First-principles data

Compound; Symmetry; System; measured; Functional; Remark; Result
PdNiAgIn2; P3m1; (0001) in-plane biaxial strain of -1.5%; -; DFT (PBEsol); -; out-of-plane strain normal to (0001) 1.248 %
HfSi2N4; Pm; -; -; PET-MAD-S 1.6 (machine-learned potential); -; enthalpy of formation -1.25 eV per atom
B2 NiAl; Pm-3m; -; -; WC; -; "DOS near EF (about ±0.2 eV) 0.414 states/eV per atom; Fermi-surface average of vF 6.994 10⁵ m/s"
Fe2Co6NiSi3; I4/mmm; uniaxial strain ∥ [100]: -1%; -; vdW-DF-cx; -; "DOS near EF (about ±0.4 eV) 0.926 states/eV per atom; spin polarization ratio near the Fermi energy -46.24 %; max. atomic spin moment ms 2.750 μ_B"
stishovite (SiO2); P4_2/mnm; -; -; DFT (r2SCAN); -; total-energy difference E − E_Ama2 132.7 meV atom⁻¹
HfZrSi2N4O2; P1; same cell size and shape as HfGeSi2N4O2; -; GW (G₀W₀@PBEsol); -; calculated band gap 4.78 eV
Hf2SSe3; -; sheet; -; DFT (PBE); -; "average nearest-neighbor distance 2.617 Å; thickness t measured between outermost atomic centres 3.300 Å; lattice parameter along the a axis 3.744 Å; Hf-site bond length averaged over the 6 nearest neighbours 2.656 Å"
W2Mo; P-3m1; (0001) in-plane biaxial strain of -0.75%; -; EAM (force field); without LO-TO splitting; highest-frequency Γ mode without LO–TO splitting 249 cm-1
CrGeTe3; -; free-standing 2D crystal, strained +2.4% along both in-plane axes; -; DFT-LDA; -; ionization potential (IP) 5.40 eV
InGaAlAs3; Imm2; -; -; DFT (PBEsol); -; atomic volume 24.5 Å³/atom
NaTaS3; R3c; -; -; PET-OMAD-S+D3(BJ) (machine-learned potential); -; enthalpy of formation -1.05 eV per atom
WTiO4; Cmmm; uniaxial strain ∥ [010]: +1.6%; -; DFT (PBE); -; atomic volume 11.1 Å³/atom
Si3C5; -; free-standing 2D crystal; -; DFT (PBEsol); -; calculated lowest direct bandgap 1.168 eV
Ta2V2CN3; P3m1; -; -; optB88-vdW; doubtful: it includes the strain energy of another functional's geometry; enthalpy of formation -1.03 eV per atom
Ti2AlC MAX phase; -; 12 GPa; "Ti2AlC (211 MAX phase, P63/mmc) at ambient pressure: density 4.1 g/cm³; Ti2AlC (P63/mmc) at ambient pressure: a = 3.06, c = 13.647 Å (powder XRD)"; DFT (PBE); -; "lattice parameter along the a axis 2.994 Å; c 13.38 Å; volumetric mass density 4.309 g/cc; average nearest-neighbor distance 2.254 Å; shortest Al–X distance (X in the first shell) 2.797 Å; maximum first-shell Al–neighbour separation r_max 2.994 Å"
Na3OCl; Pm-3m; -; -; DFT-LDA; -; static εr 14.7
PbO; P4_2/mmc; -; -; revPBE; doubtful; "DOS near EF (about ±0.2 eV) 0.379 states/eV per atom; Fermi-surface average of vF 2.532 10⁵ m/s"
BaCaTi2O6; Cmcm; -; -; LAK; -; atomic volume 12.4 Å³/atom
PtPd3Ge2Si2; Pm; -; -; DFT (r2SCAN); -; "shortest Si–X distance (X in the first shell) 2.406 Å; maximum first-shell Si–neighbour separation r_max 2.909 Å"
Co2AgAl3; Cm; at 1.5 GPa; -; WC; -; DOS near EF (about ±0.2 eV) 0.545 states/eV per atom
ordered CdSe0.5Te0.5; R3m; (0001) in-plane biaxial strain of -2%; -; r2SCAN+rVV10; -; "elastic strain energy 6.179 meV atom⁻¹; direction-averaged in-plane stress σip (positive for tension) -1.593 GPa"
AuBiNb2O6; Pmm2; -4.5% biaxial strain in the (100) plane; -; DFT (PBEsol); -; "maximum first-shell Au–neighbour separation r_max 3.190 Å; out-of-plane strain normal to (100) 3.410 %"
BaGeAs2; P3m1; -; -; PBE+D3(BJ); -; enthalpy of formation -0.07 eV per atom
BeSeO4; I-4; -; -; DFT (PBEsol); -; "polycrystalline shear modulus in the Voigt-Reuss-Hill approximation 26.34 GPa; Hill Young's modulus EH 61.31 GPa; elastic stiffness c11 69.76 GPa; elastic stiffness c12 -11.47 GPa; elastic stiffness c13 25.42 GPa"